Simulation summary

LDA gives K5As2O4(N3)3 [Cm] a V/N of 16.2 Å^3/atom.
Measurements on PNCl2 (Pnma) find a volume of 23.65 Å³/atom (diffraction). rev-vdW-DF2 predicts that PNCl2 [Pna21] has a V/N of 22.5 Å^3/atom.